Simulation summary

epsilon-InSe, Re at the In position (Re$_\text{In}$) (site 1 of 2), dopant: Re, 6.25%
functional: HSE06+D3(BJ)
remark: doubtful: the moment doesn't fit the electron count, so bands are partly filled on this k-mesh
computed width of the largest electronic gap close to E$_{F}$: 0.535 eV
computed energy gap between occupied and unoccupied states: 0.000 eV
net magnetic moment of the simulation cell (spin only): 1.5 μ_B
largest atomic spin magnetic moment: 0.967 μ_B
measured: undoped InSe (P-6m2): band gap = 1.31 eV (4 K, near-band-edge photoluminescence peak)

WMo4S4Se6, Te substituting for Se (site 1 of 6) in a sheet, 1 in 12
functional: HSE06
computed width of the largest electronic gap close to E$_{F}$: 2.039 eV
computed energy gap between occupied and unoccupied states: 2.039 eV

Y$_{3}$ScIn$_{4}$N$_{8}$ (Cm)
functional: PBE0
computed width of the largest electronic gap close to E$_{F}$: 2.787 eV
computed energy gap between occupied and unoccupied states: 2.787 eV

La3LuO6 (R-3)
functional: DD-RSH-CAM
computed width of the largest electronic gap close to E$_{F}$: 6.724 eV
computed energy gap between occupied and unoccupied states: 6.724 eV

La$_{3}$GaO$_{6}$ (Cmc2$_{1}$), H at the O position (H$_\text{O}$) (site 1 of 4), 1 in every 24 substituted
functional: DD-r2SCANH
computed width of the largest electronic gap close to E$_{F}$: 3.301 eV
computed energy gap between occupied and unoccupied states: 2.243 eV
net magnetic moment of the simulation cell (spin only): 1 μ_B
largest atomic spin magnetic moment: 0.106 μ_B

vacancy-ordered double perovskite K$_{2}$TiCl$_{6}$ (Fm$\bar{3}$m), neutral Cl vacancy (V$_\text{Cl}$), 36-atom simulation cell
functional: DD-RSH-CAM
remark: doubtful
computed width of the largest electronic gap close to E$_{F}$: 3.455 eV
computed energy gap between occupied and unoccupied states: 3.455 eV

ZrSn$_{2}$O$_{6}$ (P$\bar{3}$1m), Hf at the Zr position (Hf$_\text{Zr}$), 1 in every 6 substituted
functional: DSH
computed width of the largest electronic gap close to E$_{F}$: 6.137 eV
computed energy gap between occupied and unoccupied states: 6.137 eV

ordered InAs$_{0.5}$Sb$_{0.5}$ (Pmc2$_{1}$), neutral O in an interstitial position (O$_\text{i}$), 32-atom simulation cell
functional: HSE06
computed width of the largest electronic gap close to E$_{F}$: 0.281 eV
computed energy gap between occupied and unoccupied states: 0.281 eV
measured: InAs0.5Sb0.5 (alloy, zinc blende, F-43m): band gap = 0.11 eV (film, 5 K, magneto-infrared transmission)